According to r²SCAN, LuGaO3 (P63/mmc) (remark: without LO-TO splitting) has a maximum zone-center phonon frequency (no LO-TO splitting) of 719 cm-1.
According to r²SCAN+U, MgFeGa4O8 (Cm) (remark: without LO-TO splitting) has a maximum zone-center phonon frequency (no LO-TO splitting) of 704 cm-1.
According to r²SCAN+rVV10, SrGa2Br8 (C2/m) (remark: has imaginary modes; without LO-TO splitting) has a maximum zone-center phonon frequency (no LO-TO splitting) of 294 cm-1.
According to r²SCAN, Pr4O4Se3 (Amm2) (remark: without LO-TO splitting) has a maximum zone-center phonon frequency (no LO-TO splitting) of 499 cm-1.
At the r²SCAN+rVV10 level, 2H-MoS2 (P63/mmc) (remark: without LO-TO splitting) shows a maximum zone-center phonon frequency (no LO-TO splitting) of 475 cm-1. In experiments on it, the highest zone-centre phonon is 470 cm⁻¹ (300 K, infrared reflectivity).
According to r²SCAN, Ca3GaAs3 (Pnma) (remark: without LO-TO splitting) has a maximum zone-center phonon frequency (no LO-TO splitting) of 264 cm-1.
At the r²SCAN level, Gd4Hf3O12 (P-1) (remark: without LO-TO splitting) shows a maximum zone-center phonon frequency (no LO-TO splitting) of 725 cm-1.
According to r²SCAN+rVV10, TeSe2 (R-3m) (remark: without LO-TO splitting) has a maximum zone-center phonon frequency (no LO-TO splitting) of 227 cm-1.
At the r²SCAN+U level, LiMnTiF6 (P321) (remark: has imaginary modes; without LO-TO splitting) shows a maximum zone-center phonon frequency (no LO-TO splitting) of 574 cm-1.
At the r²SCAN+rVV10 level, Bi2GeTe4 (R-3m) (remark: without LO-TO splitting) shows a maximum zone-center phonon frequency (no LO-TO splitting) of 153 cm-1. In experiments on it, the highest zone-centre phonon is 159.8 cm⁻¹ (single crystal, 4 K, Raman scattering).
At the r²SCAN+rVV10 level, praseodymium tribromide (PrBr3) (P6_3/m) (remark: without LO-TO splitting) shows a maximum zone-center phonon frequency (no LO-TO splitting) of 165 cm-1.
At the r²SCAN level, Lu2MgS4 (Fd-3m) (remark: without LO-TO splitting) shows a maximum zone-center phonon frequency (no LO-TO splitting) of 346 cm-1.
At the r²SCAN+rVV10 level, Mg2Ga2SeS4 (P-3m1) (remark: without LO-TO splitting) shows a maximum zone-center phonon frequency (no LO-TO splitting) of 463 cm-1.
At the r²SCAN+U level, Sr5Mn3O12F (P6_3/m) (remark: without LO-TO splitting) shows a maximum zone-center phonon frequency (no LO-TO splitting) of 869 cm-1.
At the r²SCAN level, Ag2TaNbO6 (P4/mmm) (remark: has imaginary modes; without LO-TO splitting) shows a maximum zone-center phonon frequency (no LO-TO splitting) of 851 cm-1.
According to r²SCAN+U, YTiO3 (Cc) (remark: without LO-TO splitting) has a maximum zone-center phonon frequency (no LO-TO splitting) of 729 cm-1. In the lab, YTiO3 (Pnma) shows a highest zone-centre phonon of 650 cm⁻¹ (single crystal, 80 K, polarized Raman scattering).
At the r²SCAN level, K2Ag2GeS4 (Fddd) (remark: without LO-TO splitting) shows a maximum zone-center phonon frequency (no LO-TO splitting) of 391 cm-1.
According to r²SCAN+U, NaMnFe2(PO4)3 (C2/c) (remark: without LO-TO splitting) has a maximum zone-center phonon frequency (no LO-TO splitting) of 1147 cm-1.
At the r²SCAN+U+rVV10 level, high-temperature monoclinic chromic iodide (remark: without LO-TO splitting) shows a maximum zone-center phonon frequency (no LO-TO splitting) of 254 cm-1.
According to r²SCAN+rVV10, Ge2O3(SO4) (Pmn2_1) (remark: without LO-TO splitting) has a maximum zone-center phonon frequency (no LO-TO splitting) of 1408 cm-1.
According to r²SCAN, Cu2Si2AsP3 (C2) (remark: without LO-TO splitting) has a maximum zone-center phonon frequency (no LO-TO splitting) of 463 cm-1.
According to r²SCAN+U, NiAu2GeO4 (P2/m) (remark: without LO-TO splitting) has a maximum zone-center phonon frequency (no LO-TO splitting) of 693 cm-1.
According to r²SCAN+rVV10, RbMgP (P4/nmm) (remark: without LO-TO splitting) has a maximum zone-center phonon frequency (no LO-TO splitting) of 341 cm-1.
At the r²SCAN level, α-anhydrous cadmium sulfate (Pmn2_1) (remark: without LO-TO splitting) shows a maximum zone-center phonon frequency (no LO-TO splitting) of 1139 cm-1.